When Re₁₀W₂C₇ in R3̄m is calculated with DFT-r2SCAN, the V/N is 11.3 Å³ per atom.
When Pt₃Ru₂V₅ in Cmmm is calculated with DFT-r2SCAN, the V/N is 14.0 Å³ per atom.
When U₃Si (triuranium silicide) in I4/mmm is calculated with DFT-r2SCAN, the V/N is 19.0 Å³ per atom. In experiments on U3Si (Pm-3m), the volume is 20.52 Å³/atom (diffraction).
When TbTiTaN4 in P21/c is calculated with DFT-r2SCAN, the V/N is 11.5 Å³ per atom.
When TaMnB2 in Pnma is calculated with DFT-r2SCAN, the V/N is 9.7 Å³ per atom.
When AlCr4SiS8 in Pmc21 is calculated with r2SCAN+U, the V/N is 19.2 Å³ per atom.
We ran r2SCAN+rVV10 on ordered CuTe₀.₅S₀.₅ in P4̄m2 and found that its V/N is 20.4 Å³ per atom.
When Hg₂AgPu₅ in Cmmm is calculated with DFT-r2SCAN, the V/N is 26.4 Å³ per atom.
When YScHfSe5 in Fddd is calculated with r2SCAN+rVV10, the V/N is 26.4 Å³ per atom.
When WZr₂O₇ in Pc is calculated with r2SCAN+rVV10, the V/N is 12.1 Å³ per atom.
We ran DFT-r2SCAN on LuYMgSnO6 in Pc and found that its V/N is 11.8 Å³ per atom.
When CoCr₂VAs₃ in C2/m is calculated with r2SCAN+rVV10, the V/N is 15.2 Å³ per atom.
When Sn₂Ag₃Ge₃P₆ in I4̄3m is calculated with DFT-r2SCAN, the V/N is 20.9 Å³ per atom. When it is measured, the volume is 20.26 Å³/atom (diffraction).
We ran DFT-r2SCAN on MoBaS₃ in Pm and found that its V/N is 27.5 Å³ per atom.
We ran r2SCAN+U on Pd₂NiO₃ in C2/c and found that its V/N is 12.0 Å³ per atom.
We ran DFT-r2SCAN on Al₂Mn₅Si₃ in P2₁ and found that its V/N is 12.7 Å³ per atom.
When Ga2TeF4 in P21/m is calculated with r2SCAN+rVV10, the V/N is 19.9 Å³ per atom.
We ran r2SCAN+rVV10 on TiP₃N₆ in C2/c and found that its V/N is 11.2 Å³ per atom.
We ran r2SCAN+rVV10 on NbSc₂LaS₆ in P1̄ and found that its V/N is 23.0 Å³ per atom.
When Mg₂Ca₃As₂S₂ in P3̄m1 is calculated with DFT-r2SCAN, the V/N is 23.3 Å³ per atom.
We ran r2SCAN+U on LiMnO₂ (lithium manganese(III) oxide) in C2/c and found that its V/N is 9.2 Å³ per atom. Measurements on LiMnO2 (Pmmn) find a volume of 9.24 Å³/atom (diffraction).
We ran r2SCAN0 on AlYB₂O₆ in C2/c and found that its V/N is 8.5 Å³ per atom.
When LiLu(NO3)4 in P1 is calculated with DFT-HSE06, the V/N is 22.1 Å³ per atom.
We ran DFT-r2SCAN on Sc2SnS4 in Pnma and found that its V/N is 21.6 Å³ per atom.
When Ga₂MgSiAs₄ in I4̄2m is calculated with r2SCAN+rVV10, the V/N is 22.9 Å³ per atom.
When InMgSi in P3̄m1 is calculated with DFT-r2SCAN, the V/N is 24.2 Å³ per atom.
We ran DFT-r2SCAN on MoTa₂N in Pmma and found that its V/N is 13.8 Å³ per atom.
When NdFeC2 in Cc is calculated with DFT-r2SCAN, the V/N is 13.3 Å³ per atom.
When FeNi4AsTe2 in Pc is calculated with DFT-r2SCAN, the V/N is 17.6 Å³ per atom.
We ran DFT-r2SCAN on Ti₉Li₈C₇₉ in Cmmm and found that its V/N is 9.6 Å³ per atom.
We ran DFT-r2SCAN on Nb₄Li₃O₁₂ in P1 and found that its V/N is 11.3 Å³ per atom.
We ran DFT-r2SCAN on Pt₃Y₂Si in P2₁ and found that its V/N is 19.3 Å³ per atom.